With r2SCAN, we obtain for HfTaNb4B8 (C2/m) (+0.75% isotropic strain within the (001) plane) a longest center-to-vertex distance in the Ta coordination polyhedron of 2.511 Å and a strain perpendicular to the (001) plane of -0.282 %.
With PET-OMat-S (machine-learned potential), we obtain for Mn2Fe3Co2 (I4mm) an average volume per atom of 11.1 Å3/atom.
Calculations on chalcopyrite MgGeP2 (+1% isotropic strain within the (001) plane) with WC yield a calculated direct gap Eg,dir of 1.245 eV. When unstrained MgGeP2 (sphalerite, F-43m) is measured, the band gap is 2.0 eV.
With PBEsol+DMFT, we obtain for FeCSi (C2/m) (same cell size and shape as FeBSi) a calculated energy band gap of 0.00 eV.
Calculations on Hf2FeCoNi2GaAl (Pmm2) (same cell size and shape as Ti2FeCoNi2GaAl) with r2SCAN yield a mean nearest-neighbor separation of 2.523 Å and a mean bond length between the Hf site and its 8 nearest neighbours of 2.531 Å.
Calculations on NbGeAs (P4/nmm) with HSE06 yield a ΔHf of -0.58 eV/atom.
With PBEsol, we obtain for Ni3Ge (P63/mmc) a density of states within about 0.2 eV of the Fermi energy of 0.665 states/eV per atom.
With WC, we obtain for Ba2AgGa2O6 (C2/m) (remark: doubtful: it includes the strain energy of another functional's geometry) a ΔHf of -1.88 eV/atom.
Calculations on Pd4NiCuSn2 (Pmmm) ([010], [001] shear strain component = +4.5%) with r2SCAN (remark: without LO-TO splitting) yield an ω_max(Γ) of 222 cm^-1.
Calculations on Nb3WFe2 (P4/mmm) (spins alternating (100) planes) with PBEsol yield an average volume per atom of 14.8 Å3/atom.
Calculations on Au6InSb (Pmm2) with r2SCAN yield a longest center-to-vertex distance in the Sb coordination polyhedron of 3.069 Å.
Calculations on Cd4HgSeTe4 (I4mm) with r2SCAN yield an average volume per atom of 27.3 Å3/atom.
With PBEsol, we obtain for Co5PbGe (P4/mmm) a ρ of 10.47 g/cm³, a mean nearest-neighbor separation of 2.409 Å, a length of lattice vector a of 3.847 Å, a unit-cell edge length c of 6.158 Å and a d_avg (Co site to first-shell neighbours) of 2.520 Å.
Calculations on Zr2VAl3 (R-3m) (no spin) with WC yield a density of states within about 0.4 eV of the Fermi energy of 0.908 states/eV per atom.
With G0W0+BSE, we obtain for MgAl10O16 (R3m) (under uniaxial strain of +1.6% in the [1-100] direction) a n(589 nm) with excitonic effects of 1.717. As measured, unstrained MgAl10O16 (spinel, Fd-3m) has a refractive index of 1.729 (at 589 nm, synthetic).
With vdW-DF2, we obtain for InGaAs2 (P3m1) a calculated energy band gap of 0.00 eV. Experiment gives Ga0.5In0.5As (alloy) a band gap of 0.8 eV (polycrystal, 100 K, direct, n = 5e16 to 2.5e18 cm-3, photoconductivity).
With HSE06@PBE, we obtain for Ge6SSe2Te3 (C2/m) (at 1 GPa) a calculated direct gap Eg,dir of 0.489 eV.
With PET-OMAD-S (machine-learned potential), we obtain for Y2H2BrI3 (P-3m1) (P-3m1 atomic arrangement with 5% mixed pairs) (remark: doubtful: it includes the strain energy of another functional's geometry) a ΔHf of -1.46 eV/atom.
With r2SCAN, we obtain for AuRh7 (Fm-3m) (under uniaxial strain of +2.4% in the [110] direction) an average volume per atom of 14.3 Å3/atom.
With HSE06, we obtain for SrAg2SnS3Se (P1) (under uniaxial strain of -0.75% in the [010] direction) a calculated direct gap Eg,dir of 1.857 eV, a strain-induced change in total energy of 0.152 meV atom⁻¹ and a uniaxial tensile stress (negative in compression) of -0.214 GPa.
Calculations on NbS2 (R-3m) (+2.4% isotropic strain within the (0001) plane) with GFN1-xTB (tight binding) yield a density of states within about 0.2 eV of the Fermi energy of 1.203 states/eV per atom, an average Fermi velocity of 1.660 10⁵ m/s, a strain-induced change in total energy of 5.911 meV atom⁻¹ and a direction-averaged in-plane stress σip (positive for tension) of 1.948 GPa.
With MACE-MPA-0 (machine-learned potential), we obtain for SiCoGe (Pnma) a lowest optical phonon frequency at Γ (imaginary shown as negative) of 61.90 cm^-1.
Calculations on Ta6W5Co (Immm) with r²SCAN+rVV10 yield a ΔHf of -0.07 eV/atom.
Calculations on TiPdNiAl (P-6m2) (-1% isotropic strain within the (10-10) plane) with PBEsol yield a calculated energy band gap of 0.00 eV.
With optPBE-vdW, we obtain for V5MoRu4 (P4/mmm) an average volume per atom of 13.8 Å3/atom.
Calculations on TiZnMg2 (P4/mmm) with PBEsol (remark: without LO-TO splitting) yield an ω_max(Γ) of 334 cm^-1.
With HSE06, we obtain for CaZn3O4 (Cm) (P1 atomic arrangement with 46% mixed pairs) (remark: doubtful: a label or description may not fit the structure that was computed) a calculated energy band gap of 3.12 eV.
Calculations on Nb5CoRu5Pt (Imm2) with HSE06 yield a calculated energy band gap of 0.00 eV.
Calculations on Cs2NaVI6 (P-3m1) ([1-100], [0001] shear strain component = +1.5%) with MS0 (remark: doubtful: the average over energy may be far from the value at the Fermi level itself, and can even change the other way) yield a density of states within about 0.2 eV of the Fermi energy of 0.527 states/eV per atom.
With r2SCAN, we obtain for CaRhCl6 (R-3) ([0001], [11-20] shear strain component = +3.38%) a mean nearest-neighbor separation of 2.374 Å, a distance from rhodium to the closest atom in its first coordination shell of 2.321 Å and a longest center-to-vertex distance in the Rh coordination polyhedron of 2.328 Å.
Calculations on Be2Si2P3As (Pm) (P1 atomic arrangement with 50% mixed pairs) with HSE06 yield a calculated energy band gap of 0.67 eV.
With r2SCAN, we obtain for LaFeO3 (Imma) an average volume per atom of 12.1 Å3/atom. When LaFeO3 (Pnma) is measured, the volume is 12.14 Å³/atom (275 K, diffraction).